Calculated properties

At the revPBE level, orthorhombic GaTaO4 (gallium tantalate) in Cmc2_1 shows a volume of 13.2 Å³ per atom. According to vdW-DF-cx, the Z-phase NbCrN (100) surface (6.0 Å thick film) has a surface energy of 3.64 J/m². At the HSE06 level, a sheet of SnPt2S2Te2Se2 shows an electron affinity of 4.15 eV. At the HSE06@PBE level, monoclinic Cd3SSe2 in Cm shows a calculated band gap of 1.56 eV. At the LDA level, γ-CuTi-type TiAg shows a density of states within about 0.4 eV of the Fermi level of 0.597 states/eV per atom. At the PBEsol level, a N-on-C substitution (site 5 of 5) in trigonal TaSi4C5 in P3m1 (1/20 substitution) shows a lattice constant a of 3.124 Å, a lattice constant c of 13.09 Å, a mean distance from the doped site to its 4 nearest neighbours of 1.931 Å and a change in volume per atom of -0.487 %. At the HSE06@PBE level, the wurtzite indium phosphide (10-10) surface in P6_3mc (10.8 Å thick film) shows an electron affinity of 3.84 eV. As measured, InP (cubic, F-43m) has an electron affinity of 4.38 eV. According to PBE, the trigonal ordered Ge0.75Sn0.25 (10-10) surface in P-3m1 (H-passivated thin film, t = 3.6 Å) has an ionization potential of 4.72 eV. At the SevenNet-l3i5 (machine-learned potential) level, the (0001) surface of alpha-quartz SiO2 in P3221 (5.5 Å film) shows a surface energy of 2.20 J/m². Measurements on SiO2 (quartz, P3121) find a mean surface energy of 0.78 J/m² (powder). At the LAK level, monoclinic NaO4I in C2/c shows a calculated widest gap near the Fermi level of 2.798 eV and a calculated gap between filled and empty levels of 2.798 eV. At the AM05 level, rhombohedral Li2TaNbO6 (lithium tantalum niobium oxide) in R3 shows a volume of 10.7 Å³ per atom. At the r2SCAN level, the rock-salt sodium bromide (110) surface (16.7 Å thick film) shows a calculated band gap of 4.49 eV. As measured, bulk NaBr (Fm-3m) has a band gap of 7.1 eV.